DFT results

Al2SiO5 (Pmmn, orthorhombic) | r2SCAN, quasi-harmonic to first order | c-axis CTE at 300 K (r2SCAN): 5.6 ×10⁻⁶ K⁻¹; vs experiment: Al2SiO5 (Pnma): linear thermal expansion coefficient = 2.1 10⁻⁶/K (single crystal, along c, 298 to 1273 K, single-crystal XRD of Winter and Ghose)
Cu4PdO5 (P42/m, tetragonal) | r2SCAN, quasi-harmonic to first order | c-axis CTE at 300 K (r2SCAN): 3.6 ×10⁻⁶ K⁻¹